First-principles data

1. orthorhombic CdHg<sub>2</sub>Zn<sub>2</sub>Te<sub>5</sub> (Imm2), +2.25% uniaxial strain along [100], other dimensions held: Stillinger-Weber (force field) (remark: without LO-TO splitting) top optical phonon 262 cm-1
2. hexagonal RuCu<sub>3</sub> (P-6m2): MACE-MPA-0 (machine-learned potential) (remark: without LO-TO splitting) top optical phonon 224 cm-1
3. alpha-PbO2-type SnO<sub>2</sub>, +1% biaxial strain in the (010) plane: GGA-PBEsol (remark: without LO-TO splitting) top optical phonon 704 cm-1; vs observed: unstrained SnO2 (rutile, P42/mnm): highest zone-centre phonon = 777 cm⁻¹ (single crystal, B2g mode)
4. rhombohedral Pb<sub>4</sub>SnS<sub>4</sub>Se (R3m): SevenNet-l3i5 (machine-learned potential) (remark: without LO-TO splitting) top optical phonon 237 cm-1
5. MoSSe, 2D sheet: Stillinger-Weber (force field) (remark: without LO-TO splitting) top optical phonon 489 cm-1
6. tetragonal Ba<sub>2</sub>AlTaO<sub>6</sub> (P4/mmm), +2% biaxial strain in the (001) plane, other dimensions held: GGA-PBEsol (remark: without LO-TO splitting) top optical phonon 691 cm-1
7. orthorhombic InGaAsBi (Pmm2): GGA-PBEsol (remark: without LO-TO splitting) top optical phonon 209 cm-1
8. hexagonal SiO<sub>2</sub> (P6<sub>2</sub>22), +1.2% biaxial strain in the (0001) plane: GGA-PBE (remark: without LO-TO splitting) top optical phonon 1150 cm-1; vs observed: unstrained SiO2 (rutile (stishovite), P42/mnm): highest zone-centre phonon = 967 cm⁻¹ (Raman scattering)
9. trigonal Zn<sub>2</sub>NCl (P3m1): SevenNet-0+D3(BJ) (machine-learned potential) (remark: without LO-TO splitting) top optical phonon 542 cm-1
10. trigonal CdZnTe<sub>2</sub> (P3m1): DFT-LDA (remark: without LO-TO splitting) top optical phonon 182 cm-1
11. hexagonal HfTiB<sub>4</sub> (P6/mmm), +1.2% uniaxial strain along [0001]: GGA-PBEsol (remark: without LO-TO splitting) top optical phonon 874 cm-1
12. trigonal Cd<sub>2</sub>Hg<sub>2</sub>S<sub>3</sub>Se (P3m1): Stillinger-Weber (force field) (remark: without LO-TO splitting) top optical phonon 372 cm-1
13. tetragonal TaNbTe<sub>8</sub> (P422): GGA-PBEsol (remark: without LO-TO splitting) top optical phonon 222 cm-1
14. tetragonal GeSi<sub>3</sub> (P-4m2): PET-OMAD-S (machine-learned potential) (remark: without LO-TO splitting) top optical phonon 483 cm-1; vs observed: Si0.75Ge0.25 (diamond-type random alloy, Fd-3m): highest zone-centre phonon = 502 cm⁻¹ (film, 300 K, Raman scattering)
15. GaBNAs (P-6m2), on the lattice of AlBNAs: PBE+D3(BJ) (remark: without LO-TO splitting) top optical phonon 951 cm-1
16. GeSi5N8 (Pm): GGA-PBEsol (remark: without LO-TO splitting) top optical phonon 1031 cm-1
17. trigonal PdTe<sub>2</sub> (P-3m1), +2.4% biaxial strain in the (0001) plane: GGA-PBE (remark: without LO-TO splitting) top optical phonon 168 cm-1
18. cubic Na<sub>2</sub>S (Fm-3m): PBE+D3(BJ) (remark: without LO-TO splitting) top optical phonon 221 cm-1
19. tetragonal LiZnH<sub>2</sub> (P4/mmm): GGA-PBEsol (remark: without LO-TO splitting) top optical phonon 1329 cm-1
20. tetragonal SnSi<sub>4</sub>C<sub>5</sub> (I-4m2): PET-OMat-S (machine-learned potential) (remark: without LO-TO splitting) top optical phonon 858 cm-1
21. Zn5S3Te2 (I-4m2): PET-OMat-S (machine-learned potential) (remark: without LO-TO splitting) top optical phonon 291 cm-1
22. orthorhombic TiCoCu<sub>2</sub> (Pmmm): MACE-MPA-0 (machine-learned potential) (remark: without LO-TO splitting) top optical phonon 250 cm-1
23. orthorhombic BaTiO<sub>2</sub>S (Pmm2), -0.8% biaxial strain in the (010) plane: GGA-PBEsol (remark: without LO-TO splitting) top optical phonon 760 cm-1
24. CuAu-ordered CuInSe<sub>2</sub>, +2% biaxial strain in the (001) plane: PBEsol+D3 (remark: without LO-TO splitting) top optical phonon 222 cm-1; vs observed: unstrained CuInSe2 (I-42d): highest zone-centre phonon = 212 cm⁻¹ (unpolarised far-infrared reflectivity)